First-principles data

| Formula | System | Method | Remark | top zone-centre optical mode [cm⁻¹] | measured |
|---|---|---|---|---|---|
| rock-salt barium oxide | at a pressure of 1 GPa | r2SCAN meta-GGA | without LO-TO splitting | 126 | BaO (Fm-3m) at ambient pressure: highest zone-centre phonon 146 cm⁻¹ (infrared TO mode) |